DFT results

At the MACE-MPA-0 (machine-learned potential) level, the Co-Cu compound Co3Cu2 (R-3m) shows a volume per atom of 11 Å^3/atom.

According to SevenNet-0 (machine-learned potential), brownmillerite In2Sr2O5 has a volume per atom of 16 Å^3/atom. Experimentally, it has a volume of 15.46 Å³/atom (diffraction).